Simulation summary

Formula & Symmetry & Theory & Result & observed \\
\hline
anti-Ruddlesden-Popper Sr$_4$Sb$_2$O & - & HSE06 & theoretical smallest direct gap 1.69 eV & - \\
geikielite (TiMgO$_3$) & - & HSE06 & theoretical smallest direct gap 5.30 eV & band gap 3.7 eV (geikielite) \\
Y3GaO6 & Cmc21 & PBE0 & theoretical smallest direct gap 6.33 eV; calculated density 5.44 g cm⁻³; decomposition energy (negative if stable) 5 meV/atom & band gap 5.49 eV (powder, UV-visible absorption) \\
indium tin telluride InSnTe & R$\bar{3}$m & HSE06 & theoretical smallest direct gap 0.35 eV & - \\
Li3Zn2SbO6 & C2/m & r2SCANh & theoretical smallest direct gap 4.57 eV; theoretical energy gap including spin-orbit interaction 4.41 eV; calculated density 5.37 g cm⁻³; decomposition energy (negative if stable) 12 meV/atom & - \\
LaMg$_4$O$_{10}$B$_3$ & Cm & HSE06 & theoretical smallest direct gap 5.48 eV & - \\
AlRbSiO$_4$ & Pna2$_1$ & HSE06 & theoretical smallest direct gap 6.36 eV; theoretical energy gap including spin-orbit interaction 6.36 eV & - \\
chalcopyrite GaCuS$_2$ & - & HSEsol & theoretical smallest direct gap 2.20 eV; calculated density 4.47 g cm⁻³; decomposition energy (negative if stable) -115 meV/atom & band gap 2.44 eV (chalcopyrite), density 4.4 g/cm³ (gallite, calculated from lattice constants, X-ray cell) \\